Simulation summary

When GaB3N3P [Pmm2, orthorhombic] is calculated with PET-OMat-S+D3(BJ) (machine-learned potential), the G_VRH is 54.19 GPa, the VRH Young's modulus is 139.2 GPa and the Poisson's ratio from the Hill-averaged bulk and shear moduli is 0.284. We ran MACE-MPA-0 (machine-learned potential) on Na3H6PO7 [R3, rhombohedral] and found that its G_VRH is 18.84 GPa, its VRH Young's modulus is 49.33 GPa, its c11 is 68.12 GPa, its c12 is 27.61 GPa, its c13 is 26.63 GPa and its c33 is 92.63 GPa. We ran MACE-MPA-0 (machine-learned potential) on MnFe3N [P4/mmm, tetragonal] and found that its G_VRH is 101.0 GPa, its VRH Young's modulus is 258.1 GPa, its c11 is 319.2 GPa, its c12 is 125.2 GPa, its c13 is 126.4 GPa and its c33 is 353.4 GPa. When Li4In2GaBi [R-3m] is calculated with MACE-MPA-0 (machine-learned potential), the G_VRH is 12.02 GPa, the VRH Young's modulus is 31.50 GPa, the c11 is 52.71 GPa, the c12 is 18.03 GPa, the c13 is 12.35 GPa and the c33 is 57.66 GPa. When HfNbGe2O8 [I-4m2] is calculated with MACE-MPA-0 (machine-learned potential), the G_VRH is 78.58 GPa, the VRH Young's modulus is 208.3 GPa, the c11 is 347.3 GPa, the c12 is 76.04 GPa, the c13 is 138.8 GPa and the c33 is 414.1 GPa. We ran vdW-DF-C09 on wurtzite ZnO [P63mc] and found that its G_VRH is 26.57 GPa, its VRH Young's modulus is 75.41 GPa, its energy relative to zinc blende is -5.44 meV/atom, its Poisson's ratio from the Hill-averaged bulk and shear moduli is 0.419 and its longitudinal wave velocity of the polycrystalline aggregate is 5.765 km/s. Experiment gives ZnO (P63mc) a shear modulus of 46.3 GPa (wurtzite, single crystal, 298 K, Hill average from single-crystal constants, ultrasonic pulse), a Young's modulus of 126 GPa (wurtzite, Voigt average from measured single-crystal stiffnesses), a Poisson's ratio of 0.351 (ceramic, 298 K, 0.5% porosity) and a longitudinal speed of sound of 6.4 km/s (300 K). We ran r²SCAN+D3(BJ) on NaSnP [P63mc, hexagonal] and found that its G_VRH is 23.87 GPa, its VRH Young's modulus is 58.84 GPa, its c11 is 91.67 GPa, its c12 is 21.26 GPa and its c13 is 17.71 GPa. When Fe3GaO6 [R3] is calculated with MACE-MPA-0 (machine-learned potential), the G_VRH is 62.11 GPa, the VRH Young's modulus is 164.2 GPa, the c11 is 253.3 GPa, the c12 is 123.3 GPa, the c13 is 97.90 GPa and the c33 is 240.0 GPa. We ran MACE-MPA-0 (machine-learned potential) on Sr2BiVO6 [P4/mmm, tetragonal] (remark: not the ground state) and found that its G_VRH is 61.77 GPa, its VRH Young's modulus is 158.8 GPa, its c11 is 243.6 GPa, its c12 is 54.75 GPa, its c13 is 64.52 GPa and its c33 is 256.1 GPa. We ran PET-MAD-S 1.6 (machine-learned potential) on Hf2NbCN2 [Imm2] and found that its G_VRH is 134.4 GPa, its VRH Young's modulus is 335.4 GPa, its Poisson's ratio from the Hill-averaged bulk and shear moduli is 0.247, its longitudinal wave velocity of the polycrystalline aggregate is 5.864 km/s, its v_t (polycrystal) is 3.397 km/s and its Debye temperature from elastic constants is 495.3 K. We ran DFT (LDA) on tungsten phosphide (WP) [I41md, tetragonal] (remark: doubtful: differences from other cells or methods may come from unequal k-meshes, smearings or other settings) and found that its G_VRH is 126.0 GPa, its VRH Young's modulus is 326.9 GPa, its c11 is 440.5 GPa, its c12 is 211.8 GPa, its c13 is 192.6 GPa and its c33 is 356.8 GPa. We ran DFT-r2SCAN on Al2NP [P-4m2] and found that its G_VRH is 73.59 GPa, its VRH Young's modulus is 185.7 GPa, its c11 is 239.0 GPa, its c12 is 55.01 GPa, its c13 is 101.2 GPa and its c33 is 176.0 GPa. We ran PET-OMat-S (machine-learned potential) on InBSb2 [P3m1, trigonal] and found that its G_VRH is 15.70 GPa, its VRH Young's modulus is 42.51 GPa, its c11 is 61.23 GPa, its c12 is 28.76 GPa, its c13 is 50.94 GPa and its c33 is 92.54 GPa. We ran DFT-PBE on diamond cubic Si [Fd-3m] and found that its G_VRH is 64.28 GPa, its VRH Young's modulus is 154.8 GPa, its c11 is 153.3 GPa, its c12 is 54.15 GPa and its c44 is 76.46 GPa. When it is measured, the shear modulus is 66.5 GPa, the Young's modulus is 179 GPa (single crystal, 298 K, whisker), the C11 is 167.4 GPa (diamond structure, elastic wave velocity), the C12 is 63.94 GPa (single crystal, 300 K) and the C44 is 80 GPa (cubic, single crystal, 298 K, adiabatic). We ran GFN1-xTB (tight binding) on zinc-blende Si0.5Ge0.5 and found that its G_VRH is 39.14 GPa, its VRH Young's modulus is 100.3 GPa, its c11 is 114.4 GPa, its c12 is 57.32 GPa and its c44 is 48.36 GPa. When In3GaPSb3 [Pmm2, orthorhombic] is calculated with PET-OMAD-S (machine-learned potential), the G_VRH is 22.17 GPa and the VRH Young's modulus is 57.42 GPa.